At the HSE06 hybrid DFT level, CsCuS (cesium copper sulfide) in Cmcm shows a computed smallest direct gap of 2.722 eV.
According to HSE06+D3(BJ), SO3 in P21/c (+0.75% biaxial strain in the (001) plane) has a computed smallest direct gap of 7.819 eV, an energy relative to the unstrained cell of 0.221 meV/atom and a mean in-plane stress, positive in tension of 0.348 GPa.
At the DD-RSH-CAM level, YMgNO in Pmc21 (on the lattice of MgLaNO) shows a computed smallest direct gap of 3.343 eV.
According to DD-RSH-CAM, Ba4SiGeS4Se4 in Pm (+0.75% uniaxial strain along [010]) has a computed smallest direct gap of 3.903 eV.
At the HSE06+D3(BJ) level, SiSSe in Cmmm shows a computed smallest direct gap of 3.134 eV.
According to sX-LDA, ordered Sc0.5Al0.5N in P4/mmm (at 1.5 GPa) has a computed smallest direct gap of 1.566 eV.
At the TASK level, CdHgZnS3 (cadmium mercury zinc sulfide) in Imm2 shows a computed smallest direct gap of 1.848 eV.
According to HISS, ordered Mg0.25Cd0.75S in R3m (-3% biaxial strain in the (10-10) plane) has a computed smallest direct gap of 2.918 eV, an energy relative to the unstrained cell of 12.47 meV/atom and a mean in-plane stress, positive in tension of -2.709 GPa.
At the PBEsol+SOC level, ScNaS2 (scandium sodium sulfide) in R-3m shows a computed smallest direct gap of 2.343 eV.
At the HSE06 hybrid DFT level, SrCaTi2O6 (strontium calcium titanium oxide) in Imm2 shows a computed smallest direct gap of 3.807 eV.
According to HSE06 hybrid DFT, KHfF5 (potassium hafnium fluoride) in Immm has a computed smallest direct gap of 8.973 eV.
At the SCAN0 level, Si2CN4 in Aea2 (+0.5% biaxial strain in the (001) plane) shows a computed smallest direct gap of 6.913 eV.
According to evGW@r2SCAN, BiNaSSe in R3m has a computed smallest direct gap of 2.360 eV.
Experimentally, unstrained ScLaO3 (Pnma) has a band gap of 6.0 eV (onset of optical conductivity). According to GW (G0W0@r2SCAN), orthorhombic ScLaO3 (+2.4% uniaxial strain along [010]) has a computed smallest direct gap of 6.526 eV.
At the r2SCAN+rVV10 level, Pb3Zn2Se5 (lead zinc selenide) in R3m (+1% biaxial strain in the (0001) plane) shows a computed smallest direct gap of 1.025 eV.
According to HSE06 hybrid DFT, KAlO2 (potassium aluminum oxide) in C2 has a computed smallest direct gap of 5.040 eV.